DFT results

Q: What does r²SCAN give for LaCsS2 (R3m)?
A: The length of lattice vector a is 4.319 Å, the lattice constant c is 24.49 Å, the mass density is 4.230 g cm⁻³, the average distance from each atom to its closest neighbor is 3.075 Å and the mean interatomic distance between lanthanum and its 6 nearest neighbouring atoms is 2.926 Å.

Task: estimate the r²SCAN result for MoNaCsCl6 (P312).
Answer: length of lattice vector a 6.830 Å, lattice constant c 7.624 Å, mass density 2.504 g cm⁻³ and average distance from each atom to its closest neighbor 2.559 Å

Task: estimate the r²SCAN result for AlGa2InP4 (P-4m2) (under biaxial strain of +0.5% in the (001) plane).
Answer: length of lattice vector a 3.951 Å, lattice constant c 11.12 Å, mass density 3.875 g cm⁻³, average distance from each atom to its closest neighbor 2.397 Å, shortest P–X distance (X in the first shell) 2.377 Å and longest P bond length in the first coordination shell 2.522 Å

Q: What does r²SCAN give for FeTa2 (P-3m1) (at a pressure of 2.5 GPa)?
A: The length of lattice vector a is 4.404 Å, the lattice constant c is 5.397 Å, the mass density is 15.31 g cm⁻³, the average distance from each atom to its closest neighbor is 2.628 Å and the mean distance between the tantalum site and the 8 closest atoms is 2.701 Å.

Q: What does r2SCAN+D3(BJ) give for PtClBr3 (Cc)?
A: The length of lattice vector a is 7.270 Å, the length of lattice vector b is 14.30 Å, the lattice constant c is 6.333 Å, the mass density is 5.786 g cm⁻³, the average distance from each atom to its closest neighbor is 2.404 Å and the conventional unit cell angle β is 124.9 deg.

Q: What does r²SCAN give for AlGaN2 (Pmn21) (under biaxial strain of -3% in the (001) plane)?
A: The length of lattice vector a is 3.051 Å, the length of lattice vector b is 5.286 Å, the lattice constant c is 5.165 Å, the mass density is 4.973 g cm⁻³, the average distance from each atom to its closest neighbor is 1.865 Å and the shortest Ga–X distance (X in the first shell) is 1.904 Å.

Q: What does r²SCAN give for ZnMg4O5 (Immm)?
A: The length of lattice vector a is 2.980 Å, the length of lattice vector b is 4.210 Å, the lattice constant c is 14.89 Å, the mass density is 4.311 g cm⁻³, the average distance from each atom to its closest neighbor is 2.096 Å and the shortest Mg–X distance (X in the first shell) is 2.085 Å.

Q: What does r²SCAN give for B7P2As3Sb2 (R3m)?
A: The length of lattice vector a is 3.433 Å, the lattice constant c is 58.98 Å, the mass density is 5.014 g cm⁻³, the average distance from each atom to its closest neighbor is 2.047 Å, the shortest Sb–X distance (X in the first shell) is 2.161 Å and the longest Sb bond length in the first coordination shell is 2.289 Å.

Experimentally, GaLi2 (Cmcm) has a = 4.562, b = 9.542, c = 4.364 Å (X-ray diffraction, on the paper's own axes).
Task: estimate the r²SCAN result for GaLi2 (Cmcm) (uniaxial [010] strain of +2%).
Answer: length of lattice vector a 4.497 Å, length of lattice vector b 9.569 Å, lattice constant c 4.301 Å, mass density 3.001 g cm⁻³, average distance from each atom to its closest neighbor 2.644 Å and shortest Ga–X distance (X in the first shell) 2.587 Å

Task: estimate the r²SCAN result for Au2InSb (Pm).
Answer: length of lattice vector a 4.154 Å, length of lattice vector b 3.928 Å, lattice constant c 5.578 Å, mass density 11.83 g cm⁻³, average distance from each atom to its closest neighbor 2.803 Å and conventional unit cell angle β 103.4 deg

Experiment gives unstrained CrNbN (Z-phase, P4/nmm) a = 3.037, c = 7.391 Å.
Q: What does r²SCAN give for CrNbN (P4/nmm) (uniaxial [001] strain of +1%)?
A: The length of lattice vector a is 3.004 Å, the lattice constant c is 7.431 Å, the mass density is 7.871 g cm⁻³, the average distance from each atom to its closest neighbor is 2.084 Å, the shortest Cr–X distance (X in the first shell) is 2.053 Å and the longest Cr bond length in the first coordination shell is 2.053 Å.

Task: estimate the HSE result for InIrHfMg (F-43m).
Answer: length of lattice vector a 4.637 Å, length of lattice vector b 4.638 Å, lattice constant c 6.558 Å, mass density 12.01 g cm⁻³, average distance from each atom to its closest neighbor 2.840 Å and mean interatomic distance between hafnium and its 8 nearest neighbouring atoms 2.840 Å